Q: What does r2SCAN+rVV10 give for orthorhombic Ta2Nb2O5F10 [Imm2, orthorhombic]?
A: The volume is 14 Å3/atom.

Task: estimate the r2SCAN+rVV10 result for monoclinic Eu2SiS4 [P21/m, monoclinic].
Answer: volume 23 Å3/atom
When it is measured, the volume is 23.94 Å³/atom (diffraction).

Q: What does DFT-PBEsol give for CaRuGe [P4/nmm]?
A: The volume is 20 Å3/atom.

Task: estimate the DFT-r2SCAN result for cubic Mn-Fe-Co compound MnFeCo2 [F-43m, cubic].
Answer: volume 12 Å3/atom

Q: What does r2SCAN+rVV10 give for tetragonal La4Ni3O8 (lanthanum nickel oxide) [I4/mmm, tetragonal]?
A: The volume is 13 Å3/atom.
As measured, it has a volume of 13.72 Å³/atom (diffraction).

Q: What does DFT-r2SCAN give for Gd4N2Se3 [C2/m]?
A: The volume is 24 Å3/atom.

Q: What does DFT-r2SCAN give for HfIr5Be2 [P4/mmm]?
A: The volume is 13 Å3/atom.

Task: estimate the DFT-r2SCAN result for orthorhombic NaGeO(AsO4) [Pnma, orthorhombic].
Answer: volume 11 Å3/atom

Task: estimate the DFT-r2SCAN result for HfCoCuGa [P3m1].
Answer: volume 14 Å3/atom

Task: estimate the r2SCAN+U result for orthorhombic Tl2CuMnCl6 (thallium copper manganese chloride) [Cmcm, orthorhombic].
Answer: volume 24 Å3/atom

Q: What does r2SCAN+U give for cubic Mn2MoO4 (manganese molybdenum oxide) [Fd-3m, cubic]?
A: The volume is 12 Å3/atom.

Q: What does DFT-PBE give for Heusler compound Ru2CrSi?
A: The volume is 13 Å3/atom.

Q: What does DFT-HSE06 give for cubic Eu2AlTaO6 (europium aluminum tantalum oxide) [Fm-3m, cubic]?
A: The volume is 12 Å3/atom.

Task: estimate the DFT-r2SCAN result for hexagonal Th-Co compound ThCo5 [P6/mmm, hexagonal].
Answer: volume 14 Å3/atom
Experiment gives it a volume of 14.43 Å³/atom (diffraction).

Task: estimate the DFT-r2SCAN result for cubic Co-Rh-Zn compound CoRh2Zn [Fm-3m, cubic].
Answer: volume 13 Å3/atom

Q: What does r2SCAN+rVV10 give for orthorhombic Li2Tl2GeTe4 [Fmm2, orthorhombic]?
A: The volume is 29 Å3/atom.

Task: estimate the HSEsol result for orthorhombic Ge3Te2S4 [Fdd2, orthorhombic].
Answer: volume 34 Å3/atom

Q: What does DFT-PBE give for tetragonal Ta3WOs4B2 (tantalum tungsten osmium boride) [P4/mbm, tetragonal]?
A: The volume is 14 Å3/atom.

Task: estimate the DFT-r2SCAN result for tetragonal Cs2BeMn2Se4 (cesium beryllium manganese selenide) [P42/nnm, tetragonal].
Answer: volume 29 Å3/atom

Q: What does DFT-PBE give for CaNi2B [P6222]?
A: The volume is 14 Å3/atom.

Task: estimate the DFT-PBE result for B2 ZrOs.
Answer: volume 18 Å3/atom
In the lab, it shows a volume of 17.37 Å³/atom (diffraction).

Q: What does DFT-r2SCAN give for hexagonal LaFe3Si2 (lanthanum iron silicide) [P6/mmm, hexagonal]?
A: The volume is 15 Å3/atom.

Task: estimate the r2SCAN+rVV10 result for triclinic TlSbS2 [P-1, triclinic].
Answer: volume 27 Å3/atom

Q: What does r2SCAN+rVV10 give for CsRbPd2Cl6 [Fm-3m]?
A: The volume is 24 Å3/atom.